Computed values

SiO2 (P2_1), under an applied pressure of 16 GPa
functional: DFT (r2SCAN)
cell volume per atom: 10.8 Å³ per atom
experiment: SiO2 (P3221) at ambient pressure: volume = 12.56 Å³/atom (diffraction)

Re2Al (I4/mmm)
functional: MS0
ρ0 × λ (∥ c): 13.39 10⁻¹⁶ Ω m²